DFT results

compound, symmetry, case, theory, remark, result, lab value
Hf4ZrC5, I4/mmm, +1.5% biaxial strain in the (001) plane, DFT-PBE, -, "density of states within about 0.2 eV of the Fermi level 0.135 states/eV per atom; energy relative to the unstrained cell 9.428 meV/atom; mean in-plane stress, positive in tension 7.791 GPa", -
δ-HfN, -, (111)-plane biaxial strain: +3.6%, DFT-PBE, doubtful, energy relative to the unstrained cell 38.97 meV/atom, -
ordered Hf0.5Ti0.5SiO4, I-4m2, constrained to the HfSnSi2O8 lattice, DFT-PBE, -, calculated band gap 2.30 eV, -
Te-I, -, (0001)-plane biaxial strain: -1%, PBE+D3(BJ), without LO-TO splitting, top optical phonon 125 cm-1, "unstrained Te (crystalline tellurium, P3121): highest zone-centre phonon 142 cm⁻¹ (Raman scattering)"
ordered In0.5Al1.5O3, R3, -, DFT (LDA), -, hole mass (harmonic mean over directions) 1.969 m_e, -
ordered Cd0.5Hg0.5Te, Cm, -, DFT-HSE06, doubtful: it includes the strain energy of another functional's geometry, energy relative to the Cm order with 39% unlike pairs 0.806 meV/atom, -
NiClI, -, "sheet, -1.2% biaxial strain in its plane", DFT-PBEsol, doubtful, largest spin moment on one atom 1.276 μB; energy relative to the unstrained cell 2.801 meV/atom, -
Na2CO3, C2/m, "(010) plane strained biaxially by +2%, remaining dimensions unchanged", DFT-r2SCAN, -, mean electron mass 0.61 m_e, -
LaSi2NbO8, I-4m2, -, DFT-r2SCAN, doubtful, mean electron mass 6.19 m_e, -
Sc2Ti2Se7, C2/m, -, DFT-HSE06, -, calculated smallest direct gap 0.929 eV, -
InGaS3, R3c, -1.5% biaxial strain in the (0001) plane, PBEsol+D3(BJ), -, calculated smallest direct gap 0.436 eV, unstrained InGaS3 (P61): band gap 2.73 eV (imaging spectroscopic ellipsometry)
Au3CuSn4, P2/m, -, DFT-r2SCAN, -, shortest distance from Sn to its first shell of neighbours 2.754 Å; longest distance from Sn to its first shell of neighbours 2.970 Å, -
Ga6AlSb7, R3, -, DFT-r2SCAN, doubtful: it includes the strain energy of another functional's geometry, energy of formation -0.23 eV/atom, -
TlI, Cmcm, -, r2SCAN+rVV10, -, volume 38.5 Å³/atom, volume 38.86 Å³/atom (diffraction)
HfZrN2, P-6m2, -, DFT-PBE, doubtful, mean Fermi velocity 4.727 10⁵ m/s, -
KBiHf2O6, Amm2, -, SCAN, -, hole mass (harmonic mean over directions) 1.769 m_e, -
Fe3Si, Fm-3m, -, DFT (LDA), -, net moment 1.29 μB/atom, "saturation moment per atom 1.27 μB (D0_3, 6.5 K, bulk, prepared at 800 C)"
hcp Ni, P63/mmc, spins alternating (0001) planes, revTPSS, -, largest spin moment on one atom 0.306 μB, "Ni (Fm-3m): ordered moment 0.6 μB (for Ni, reduced to saturation at 0 K)"
GaVGe2, R3m, -, PBE+D3(BJ), -, density of states within about 0.2 eV of the Fermi level 0.693 states/eV per atom; mean Fermi velocity 4.367 10⁵ m/s, -
La2YAl3O9, P-3m1, "+1.6% uniaxial strain along [11-20], other dimensions held", DFT-r2SCAN, -, "hole mass (harmonic mean over directions) 0.881 m_e; energy relative to the unstrained cell 3.458 meV/atom; uniaxial stress, positive in tension 6.419 GPa", -
Ta2NbMoP4, P3m1, +1.5% biaxial strain in the (0001) plane, WC, -, volume 15.6 Å³/atom, -
MnFeCo6, P4/mmm, -, DFT-PBEsol, -, volume 10.4 Å³/atom, -
ZrWN2, P-3m1, -, PET-OMat-S (machine-learned potential), -, shear modulus (Hill average) 194.2 GPa; Young's modulus (Hill average) 476.3 GPa; elastic constant C11 479.5 GPa; elastic constant C12 157.6 GPa; elastic constant C13 175.8 GPa; elastic constant C33 663.2 GPa, -
SnGe2O6, C2/c, -, rigid-ion Morse (force field), -, lowest optical phonon at the zone centre (negative if imaginary) 108.7 cm⁻¹, -
Cu4In3ScO8, C2/m, -, DFT-PBEsol, -, mean electron mass 0.53 m_e, -
MoSSe, P-6m2, (0001)-plane biaxial strain: +1%, PET-OMAD-S+D3(BJ) (machine-learned potential), -, "energy relative to the unstrained cell 2.820 meV/atom; mean in-plane stress, positive in tension 2.546 GPa", -
TiNbO4, I-4m2, constrained to the NbWO4 lattice, DFT (LDA), -, mean distance to the nearest neighbour 1.978 Å; mean distance from the Ti site to its 6 nearest neighbours 1.978 Å, -
BiSc3SeTe5, -, sheet, DFT-PBEsol, doubtful, ionization energy 4.95 eV, -
BaSrZr2O6, P4/mmm, +0.8% uniaxial strain along [001], DFT-r2SCAN, doubtful, hole mass (harmonic mean over directions) 1.280 m_e, -
La2PdZn, P4/mmm, -, DFT-PBE, -, lattice constant a 3.758 Å; lattice constant c 7.312 Å; density 7.229 g/cm³; mean distance to the nearest neighbour 3.210 Å, -
HfWO5, Pmn21, (010)-plane biaxial strain: +1%, DFT-PBE, -, "hole mass (harmonic mean over directions) 3.522 m_e; energy relative to the unstrained cell 3.084 meV/atom; mean in-plane stress, positive in tension 3.577 GPa", -
GeSi2N4, P21/m, "+1% biaxial strain in the (010) plane, other dimensions held", DFT-PBEsol, -, hole mass (harmonic mean over directions) 1.198 m_e, -